Crystal  Space group  Case  Theory  Computed minimum direct energy gap [eV]  lab value
cuprite dicopper oxide  -  under 6 GPa  r²SCANh  1.799  Cu2O (cubic, Pn-3m) at ambient pressure: band gap = 2.17 eV (298 K)
thallium indium sulfide-II  R-3m, #166  shear strain of +2.25% between the [0001] and [11-20] directions  DFT-PBEsol  0.989  unstrained TlInS2 (monoclinic layered, C2/c): smallest direct gap = 2.28 eV (300 K, optical measurements)